Computed values

| formula | space group | case | theory | remark | result | measured |
|---|---|---|---|---|---|---|
| NiC2N2SeS | Cm | - | r2SCAN+rVV10 | - | average volume per atom 16.5 Å³/atom | - |
| RbF2 | I4/mmm | +3% uniaxial strain along [100] | PBEsol | - | lowest ω_opt(Γ) (< 0 if imaginary) 83.82 1/cm | - |
| AuInS2 | Pmn21 | - | PBEsol | without LO-TO splitting | maximum zone-center phonon frequency (no LO-TO splitting) 333 1/cm | - |
| IrCa2H5 | I4mm | - | N12-SX | - | electron effective mass m* 0.58 m0 | - |
| hexagonal FeGe | P6/mmm | -2.4% uniaxial strain along [1-100] | r2SCAN | without LO-TO splitting | maximum zone-center phonon frequency (no LO-TO splitting) 320 1/cm | unstrained FeGe (cubic B20, P213): highest zone-centre phonon = 290 cm⁻¹ (single crystal, far-infrared reflectivity) |
| AgCaGe | P63/mmc | - | GAM | doubtful: it relaxed to a cell whose proportions differ from the given one's by over 8% | formation energy from the elements -0.13 eV/atom | - |
| MoCrN | P4/nmm | - | r2SCAN | - | density of states within about 0.2 eV of the Fermi energy 0.445 states/eV per atom | - |
| Er2O2S | P-3m1 | - | HSE06 | - | magnetic moment per atom 1.20 Bohr magnetons per atom | - |
| ordered Cd0.75Zn0.25Se | R3m | - | LDA | - | average volume per atom 26.0 Å³/atom | - |
| NiPtMo2 | Pmm2 | - | RPA@r2SCAN | - | formation energy from the elements -0.18 eV/atom | - |
| InCuPd2 | I4/mmm | - | HSE06 | without LO-TO splitting | maximum zone-center phonon frequency (no LO-TO splitting) 196 1/cm | - |
| AlB2-type YSi2 | - | -0.8% uniaxial strain along [0001] | r2SCAN | - | density of states within about 0.2 eV of the Fermi energy 0.554 states/eV per atom; avg. Fermi velocity v_F 7.376 10⁵ m/s; E_strained − E_unstrained 0.507 meV atom⁻¹; uniaxial normal stress (compression negative) -0.985 GPa | - |
| Pd2NbHf3 | P4mm | - | PBEsol | without LO-TO splitting | maximum zone-center phonon frequency (no LO-TO splitting) 210 1/cm | - |
| AlBP2 | P-4m2 | +0.5% biaxial strain in the (001) plane | MS2 | - | average volume per atom 15.8 Å³/atom | - |
| Zn2Sr3P4 | C2/m | - | PET-MAD-S 1.6 (machine-learned potential) | without LO-TO splitting | maximum zone-center phonon frequency (no LO-TO splitting) 405 1/cm | - |
| Al4PdNiRu4 | Amm2 | -0.5% uniaxial strain along [001] | r2SCAN | - | lowest ω_opt(Γ) (< 0 if imaginary) -40.10 1/cm | - |